Simulation summary

compound; symmetry; case; observed; functional; remark; result
In3Al2P2As3; Cm; -; -; PET-OMAD-S (machine-learned potential); -; average volume per atom 24.9 Å^3/atom
Li4CuFeCl8; C2/m; Zn on the Li site (Zn_Li) (site 2 of 2), on 1 of 8 sublattice sites; -; PBE; -; substitution energy E_sub 1.70 eV
Si2CGe; P3m1; (11-20) surface, 8.6 Å thin film; -; PBEsol; -; surface energy per unit area 0.39 J/m^2
rhombohedral GeSe; R3m; (11-20) surface, 9.8 Å film; GeSe (orthorhombic (GeS-type, Pnma)): ionisation energy = 5.47 eV (photoemission); LDA; -; E_vac − E_VBM 4.97 eV
SnGeO4; Cmmm; (100) surface, 12.9 Å film; -; PBEsol; -; electron affinity χ 7.20 eV
AlBN2; -; sheet; -; HSE06; -; electron affinity χ 1.62 eV
Ta2NbN3; P-62m; -; -; PBEsol; -; calculated band gap 0.00 eV
chromium (Cr); Im-3m; (111) surface, 11.4 Å thin film; Cr (Im-3m): work function = 4.4 eV (polycrystal, preferred literature value); r²SCAN; -; workfunction 4.15 eV
C54-titanium disilicide; -; (001) surface, 8.5 Å thin film; TiSi2 (Fddd): work function = 4 eV (approximate mid-value of reported values); PBEsol; -; workfunction 3.77 eV
zinc-blende AlP; F-43m; -; formation enthalpy = -166.5 kJ/mol (single crystal, 298 K); PBE; -; ΔHf -0.64 eV/atom
SnGeSi6; P-42m; Sb on the Ge site (Sb_Ge), on 1 of 4 sublattice sites; -; r²SCAN; doubtful: it includes the strain energy of another functional's geometry; substitution energy E_sub 0.95 eV
CdHgZn2S4; Cm; (010) surface, 5.9 Å thin film; -; r²SCAN; -; calculated smallest valence-to-conduction band gap at the same k-point 2.410 eV